- Sm (Fm-3m): DFT-r2SCAN V/N 34 Å³/atom; vs measured: Sm (P63/mmc): volume 33.79 Å³/atom (diffraction)
- Zn$_2$TiO$_4$ (Imma): DFT-HSE06 calculated direct gap E$_g$^dir 3.53 eV, crystallographic density D$_x$ 5.31 g/cc, energy relative to the most stable decomposition products 39 meV/atom; vs measured: Zn2TiO4 (cubic inverse spinel, Fd-3m): optical gap 3.44 eV (direct Tauc plot, phase assigned within multiphase powder, diffuse reflectance Tauc plot); Zn2TiO4 (spinel, Fd-3m): density 5.32 g/cm³ (X-ray density)